First-principles data

At the PBEsol level, Ba2CuTeO6 [I4/mmm] (+1% biaxial strain in the (110) plane) shows a largest local magnetic moment (spin contribution) of 0.576 μB, an E_strained − E_unstrained of 0.844 meV/atom and an avg. in-plane stress (+ = tension) of 1.260 GPa. According to r²SCAN, trigonal LiCrS2 [P-3m1, #164] (on the lattice of LiTiS2) has a largest local magnetic moment (spin contribution) of 2.977 μB. In experiments on unstrained LiCrS2 (P-3m1), the ordered moment is 2.26 μB (powder, for Cr, neutron diffraction).